formula	space group	case	lab value	method	remark	calculated band gap [eV]
GeBi₂Se₂Te₂	Pmm2	-	-	revTPSS	doubtful: the gap is so narrow that the bands may be crossed or inverted	0.04
ZrSnS₄	P2/m	isolated sheet, layer count 3	-	HSE06	-	0.96
brannerite-type CdV2O6	C2/m	(010) surface, 3.5 Å film	-	PBEsol	-	2.47
Pt₃S₂Se₄	-	isolated sheet	-	PBE	-	1.50
Ga3AlN4	P3m1	(11-20) surface, 4.8 Å film	Al0.25Ga0.75N (alloy): optical gap 4.2 eV (film, nanostructure, 10 K, approximate absorption edge, waveguide layer in GaN quantum dot heterostructure, photoluminescence excitation)	HSE06@PBE	-	2.52
TaNbO₅	Cm	-	-	HSE03	-	3.25
CeRuPO	P4/nmm	-	band gap 0 eV (ZrCuSiAs type, a metal, no gap)	PBEsol	-	0.00
α-bismuth(III) selenide	-	isolated sheet, layer count 3	Bi2Se3 (tetradymite-type, 6 quintuple layers, R-3m): optical gap 0.5 eV (few layers, film, 6 layers, optical absorption)	PBEsol+D3(BJ)	-	0.38
Ga₃Al₂Sb₅	Imm2	-	Al0.4Ga0.6Sb (alloy, F-43m): band gap 1.16 eV (300 K, cast ingot, p-type 8.6e17 to 2.8e18 cm-3, optical)	r2SCAN	-	0.82
Zn2PBr	P3m1	-	-	LDA	-	0.00
scheelite-type barium molybdate	I4₁/a	-	optical gap 4.3 eV (scheelite, powder, solid-state synthesis at 900 C, crystallite size 154 nm, UV-Vis absorption)	PBE0@PBE	-	6.55
2H-lead(II) iodide	-	isolated sheet, layer count 2	bulk PbI2 (hexagonal, P-3m1): band gap 2.3 eV (300 K, direct)	LDA	-	2.26
SnSb₂Te₄	R3̄m	-	-	rVV10	doubtful: the gap is so narrow that the bands may be crossed or inverted	0.07
Pt₂TeS₃	-	isolated sheet	-	rSCAN	-	1.49
Ni2Ge	P63/mmc	(10-10) surface, 10.3 Å film	-	PBEsol	-	0.00
YCo₂B₂	I4/mmm	-	-	r2SCAN	-	0.00
Al₄As₃N	Pm3̄m	-	-	LDA	-	0.00
InGaSe₂	R3m	isolated sheet, layer count 3	-	PBE+D3(BJ)	-	0.78
hcp technetium	P6₃/mmc	(0001) surface plane, 17.6 Å slab	bulk Tc (P63/mmc): band gap 0 eV (a metal, no gap)	PBEsol	-	0.00
lithium borocarbide	P6₃/mmc	(112̄0) surface plane, 8.2 Å slab	-	LDA	-	1.16
zinc-blende GaAs	F-43m	(110) surface, 10.2 Å film	bulk GaAs (sphalerite, F-43m): band gap 1.43 eV (at Γ)	HSE06@PBE	-	1.41
In3GaSb2N2	Pm	-	-	HSE06	-	0.00
YNbO4	P2/c	(001) surface, 10.5 Å film	YNbO4 (C2/c): optical gap 4.4 eV (at an unstated temperature, from Tauc plots of transmittance, on a single crystal)	HSE06@PBE	-	5.63
3R-molybdenum disulphide	-	-	-	HSE06@PBE	-	1.23